Ba2ZrTiO6 (P4/mmm) was studied in GGA-PBEsol, where its length of lattice vector a equals 5.750 angstrom, its cell length c equals 4.102 angstrom, its ρ equals 6.240 g/cc, its mean nearest-neighbor separation equals 2.174 angstrom, its distance from barium to the closest atom in its first coordination shell equals 2.875 angstrom and its first-shell Ba bond distance (max.) equals 2.889 angstrom.
YNbO4 (P21) was studied in r2SCAN meta-GGA, where its direction-averaged hole mass m_h (harmonic mean) equals 1.768 mₑ.
Within optB88-vdW, Au3Cd2 (C2/m) is found to have a calculated electronic band gap of 0.00 eV.
Within HSE06@PBE, a two-dimensional crystal of NaBiCl4 is found to have an E_vac − E_CBM of 4.37 eV.
Within GGA-PBE, Pt4Pd2Si3 (Amm2) is found to have a volume of 14.7 A^3/atom.
PdNi (P-6m2) (alternating spin-up and spin-down (0001) planes) was studied in GGA-PBE (remark: doubtful), where its density of states within about 0.4 eV of the Fermi energy equals 1.872 states/eV per atom.
LiAg2 (P2/m) (+0.5% strain applied along the [010] axis) was studied in SevenNet-l3i5 (machine-learned potential) (remark: without LO-TO splitting), where its highest phonon wavenumber at q = 0 (without LO–TO splitting) equals 353 cm-1.
BaSr2Cl6 (P-6) (-4.5% (0001) biaxial strain) was studied in r2SCAN meta-GGA, where its m_e* equals 0.57 mₑ.
Cd2PCl (P3m1) was studied in r2SCAN meta-GGA, where its heat of formation equals -0.48 eV per atom.
cubic Na3SbSe4 (-2.4% (001) biaxial strain) was studied in SevenNet-0 (machine-learned potential), where its volume equals 26.2 A^3/atom. In experiments on unstrained Na3SbSe4 (I-43m), the volume is 26.38 Å³/atom (diffraction).
Within Stillinger-Weber (force field), ordered ZnS0.875Se0.125 (P3m1) (+3% strain applied along the [0001] axis) is found to have an energy relative to the unstrained structure of 3.992 meV atom⁻¹ and a tension-positive uniaxial stress of 2.126 GPa.
NbAlCoNi (Pmmm) was studied in PET-OMat-S (machine-learned potential), where its heat of formation equals -0.28 eV per atom.